Simulation summary

Hf4N3 (R3m) by DFT-r2SCAN => largest local moment 0.10 μ_B, saturation magnetization 0.09 T, absolute spin polarisation at the Fermi level 69 %
KVO3 (#57) by DFT-r2SCAN => cell volume per atom 16 Å3/atom; vs expt.: volume = 15.87 Å³/atom (diffraction)
RuPt (#129) by DFT-r2SCAN => bulk modulus B0 299 GPa
ordered Zr0.5Ti0.5In (#139) by DFT-r2SCAN => weighted surface energy γ̄ (Wulff shape) 1.24 J m-2, flatness of the Wulff polyhedron 1, elongation of the Wulff shape 1.22, sphericity of the Wulff shape 0.91, E_form (5 nm NP) -0.135 eV/atom